Computed values

LaTaN2S (space group P3m1); r²SCAN+rVV10; mass per unit volume 7.85 g/cc; E_hull (compound itself excluded from the hull) 302 meV atom⁻¹; atomization energy per atom 6.61 eV/atom
Cs2NaMoF6 (space group Fm-3m, #225); r²SCAN; total magnetic moment per atom 0.00 μB per atom
Hg2PtI6 (space group P-1, #2); optB86b-vdW; enthalpy of formation -0.17 eV/atom
Cs2GeI3Cl3 (space group R3m, #160); HSE06; total magnetic moment per atom 0.00 μB per atom
Rb4OBr2 (space group I4/mmm); G₀W₀@r²SCAN; theoretical difference between the direct and fundamental G0W0 band gaps without excitonic effects 0.00 eV
MgMn2P2 (space group P-3m1, #164); r²SCAN+rVV10; volume per atom 17.3 Å3/atom
Sr2SiO3(CO3) (space group P2_1, #4), start: r²SCAN; GW (G₀W₀@r²SCAN); theoretical E_gap 8.03 eV
Li2Cu(CN)3 (space group Cm, #8); r²SCAN; mass per unit volume 2.20 g/cc; atomization energy per atom 5.05 eV/atom
UOs2P2 (space group I4/mmm); r²SCAN; maximum magnetic moment on an individual atom 2.11 μ_B; saturation magnetic polarisation Js 0.00 T; absolute spin polarisation at the Fermi level 0.0 %; energy of the lowest non-ferromagnetic order relative to the ferromagnetic state -112 meV per magnetic atom
RbNiPdF5 (space group Pmmm, #47); r²SCAN+U; enthalpy of formation -2.09 eV/atom
HgAu2O4 (space group I4_1/a, #88); DD-r²SCANH with spin-orbit coupling; Eg^dir − Eg (DD-r2SCANH) 0.00 eV
AsI3 (space group R-3, #148); HSE06+D3; theoretical E_gap 2.77 eV [experimental value: band gap 2.31 eV (90 K, indirect, optical absorption)]
La2Mn3N4 (space group P-1, #2); r²SCAN; enthalpy of formation -1.01 eV/atom
Na2BaZnAs2 (space group Pmc21); r²SCAN; total magnetic moment per atom 0.00 μB per atom
TlAuS2 (space group P4/mbm, #127); r²SCAN+rVV10; enthalpy of formation -0.23 eV/atom
LaFe2AsF4 (space group C2, #5); r²SCAN+U; total magnetic moment per atom 0.00 μB per atom
LaPdAuIn2 (space group P4/nmm); GGA-PBE; volume per atom 24.2 Å3/atom
IrSBr (space group C2/m, #12); r²SCAN+rVV10; mass per unit volume 7.91 g/cc; E_hull (compound itself excluded from the hull) 75 meV atom⁻¹; atomization energy per atom 4.44 eV/atom
Ba2CoF6 (space group I4/mmm, #139); r²SCAN; mass per unit volume 5.49 g/cc; atomization energy per atom 5.11 eV/atom
Fe3Cl8 (space group P-3m1); r²SCAN+rVV10; mass per unit volume 3.12 g/cc; E_hull (compound itself excluded from the hull) 4 meV atom⁻¹; atomization energy per atom 3.45 eV/atom; DOS at EF 0.38 per eV per atom
vacancy-ordered double perovskite Cs2TeI6; HSEsol; theoretical smallest direct gap 2.17 eV; theoretical energy gap including spin-orbit interaction 1.60 eV; mass per unit volume 4.87 g/cc; E_hull (compound itself excluded from the hull) -65 meV atom⁻¹ [experimental value: optical gap 1.52 eV (optical), density 4.7 g/cm³ (cubic)]
ordered Ba0.5Sr0.5HgO2 (space group R3m, #160); HSEsol; total magnetic moment per atom 0.00 μB per atom
Li2ZnGe (space group F-43m, #216); r²SCAN; mass per unit volume 4.45 g/cc; E_hull (compound itself excluded from the hull) 25 meV atom⁻¹; atomization energy per atom 2.49 eV/atom [experimental value: Li2ZnGe (low-temperature β, Li2ZnSi type, P-3m1): density 3.77 g/cm³ (X-ray density, X-ray diffraction)]
CrMnAs (space group P4/nmm, #129); r²SCAN; volume per atom 16.1 Å3/atom